- Mo3AlGa2Sb3 [Fmm2], -1.6% biaxial strain parallel to (100): HISS theoretical energy band gap 0.0 eV
- GaAl3N4 [Amm2], -1.5% biaxial strain parallel to (001): HSE06+BSE n_BSE(589 nm) 2.314
- NaLiSeO4 [I-4]: DSH theoretical energy band gap 9.4 eV
- ZrAu2In [Pmmm]: r2SCAN (remark: doubtful) avg. Fermi velocity vF 6.394 10⁵ m/s
- PdCu6Zn [P4/mmm]: MACE-MPA-0 (machine-learned potential) E_form -0.1 eV per atom
- Hf3ScTa4Ga4 [I4mm]: PET-OMat-S (machine-learned potential) mean atomic volume 19 Å³/atom
- Cu2HgI4 [P-42m]: PET-OMAD-S (machine-learned potential) C44 12.00 GPa, polycrystalline Poisson's ratio ν (Hill average) 0.314, speed of sound (longitudinal, polycrystalline) 2.350 km/s, shear sound speed (polycrystalline) 1.223 km/s, Debye temperature from elastic constants 128.0 K
- Al2B2AsP3 [Pm]: PBEsol (remark: doubtful) me* 0.39 mₑ
- Hf2Zr2N3 [I4/mmm]: r2SCAN resistivity ρ at 300 K 44 μΩ-cm
- Sc2Se2Te [Immm]: r2SCAN (remark: without LO-TO splitting) ω_max(Γ) 255 cm⁻¹
- PdNiSn4 [P4/mmm]: TM mean atomic volume 21 Å³/atom
- BaAu2P4 [Fddd], +1% biaxial strain in the (010) plane: HISS theoretical energy band gap 0.8 eV
- FePt [P4/nmm]: HSE06 (remark: doubtful: it relaxed to a cell whose proportions differ from the given one's by over 8%) mean atomic volume 14 Å³/atom; vs experiment: FePt (P4/mmm): volume 13.70 Å³/atom (diffraction)
- Nb2ZnGa5 [Cmmm]: HISS+SOC theoretical energy band gap 0.0 eV
- PtPd2Tl [C2/m]: optB88-vdW DOS near EF (about ±0.4 eV) 0.823 states/eV per atom
- Al5N3P2 [R3m]: PET-MAD-S 1.6 (machine-learned potential) Hill shear modulus 66.54 GPa, Hill Young's modulus EH 171.5 GPa, C11 214.0 GPa, C12 70.75 GPa, C13 88.84 GPa, C33 318.8 GPa